Within DFT-r2SCAN, Li2NaO3 (R32) is found to have an atomic volume of 10 Å^3/atom.
Within DFT-r2SCAN, Al3TaCo2 (Cmmm) is found to have an atomic volume of 13 Å^3/atom.
Rb2KTlI4 (P2/m) (-1.2% uniaxial strain along [100]) was studied in DFT-r2SCAN, where its atomic volume equals 47 Å^3/atom.
Within MS2, Li2NaSb (Fm-3m) is found to have an atomic volume of 19 Å^3/atom.
Within PET-MAD-S 1.6+D3(BJ) (machine-learned potential), Ga3B2P5 (Imm2) is found to have an atomic volume of 16 Å^3/atom.
SnGe2C (R3m) ((0001)-plane biaxial strain: +1%) was studied in DFT-PBEsol, where its atomic volume equals 20 Å^3/atom.
K4H4Te3S (P1) was studied in PET-MAD-S 1.6+D3(BJ) (machine-learned potential), where its atomic volume equals 27 Å^3/atom.
Cd3Be2SeTe4 (I-4m2) was studied in DFT-r2SCAN, where its atomic volume equals 29 Å^3/atom.
Within DFT (LDA), ScLaO2Te (I4mm) is found to have an atomic volume of 18 Å^3/atom.
Within HSE06+D3, 2H-WSe2 is found to have an atomic volume of 20 Å^3/atom. In the lab, it shows a volume of 20.15 Å³/atom (diffraction).
Within r2SCAN+rVV10, ZrMoS2Te2 (P3m1) is found to have an atomic volume of 24 Å^3/atom.
Ba2PdH4 (I4/mmm) was studied in DFT (LDA), where its atomic volume equals 16 Å^3/atom.
Within PET-OMAD-S (machine-learned potential), Al2AgLiTe4 (I-4) is found to have an atomic volume of 30 Å^3/atom.
Bi4Mg4RbCs3 (I4mm) was studied in MACE-MPA-0 (machine-learned potential), where its atomic volume equals 39 Å^3/atom.
Within DFT-r2SCAN, AlIn2ScN4 (P2/m) is found to have an atomic volume of 11 Å^3/atom.
Within SevenNet-0 (machine-learned potential), NaHS (I4/m) ((001)-plane biaxial strain: +2.4%) is found to have an atomic volume of 20 Å^3/atom.
Within r2SCAN-L, Sc2ZnAl3 (R-3m) (+0.75% biaxial strain in the (0001) plane) is found to have an atomic volume of 18 Å^3/atom.
Within DFT-r2SCAN, ZnRh2In (Fm-3m) is found to have an atomic volume of 15 Å^3/atom.
Within SG4, CoGe2 (Fm-3m) is found to have an atomic volume of 14 Å^3/atom.
Sr2Ir2AlSi (P4mm) (-1.5% biaxial strain in the (001) plane) was studied in DFT-HSE06, where its atomic volume equals 24 Å^3/atom.
MoSiSb (P4/nmm) was studied in mBEEF, where its atomic volume equals 17 Å^3/atom.
AuIn4Sb2As3 (Imm2) was studied in MACE-MPA-0 (machine-learned potential), where its atomic volume equals 31 Å^3/atom.
HgI (I4/mmm) was studied in PBEsol+D3(BJ) (remark: doubtful: it relaxed to a cell whose proportions differ from the given one's by over 8%), where its atomic volume equals 32 Å^3/atom. In experiments on it, the volume is 34.92 Å³/atom (150 K, diffraction).
Ti4Pt4GeSi3 (I-42m) was studied in DFT-r2SCAN, where its atomic volume equals 17 Å^3/atom.
InAg2Hf (F-43m) was studied in PET-OMAD-S (machine-learned potential), where its atomic volume equals 19 Å^3/atom.
HgCdMgSe3 (Cm) was studied in DFT-PBEsol, where its atomic volume equals 28 Å^3/atom.
Within optB86b-vdW, VMoS2Se2 (P3m1) (P = 1 GPa) is found to have an atomic volume of 18 Å^3/atom.
TaLaBa2S6 (R-3) was studied in r2SCAN+D3(BJ), where its atomic volume equals 27 Å^3/atom.
Within r2SCAN+D3(BJ)-ATM, Ag2InAu (P4mm) is found to have an atomic volume of 19 Å^3/atom.
Within PET-OMat-S (machine-learned potential), L12 Pt3Ti (Pm-3m) is found to have an atomic volume of 15 Å^3/atom. Measurements on Pt3Ti (Pm-3m) find a volume of 14.80 Å³/atom (diffraction).
Within DFT-PBEsol, Ta3Sn2SbO12 (P1) is found to have an atomic volume of 13 Å^3/atom.
Within DFT-r2SCAN, InPd3Ca2 (R-3m) is found to have an atomic volume of 20 Å^3/atom.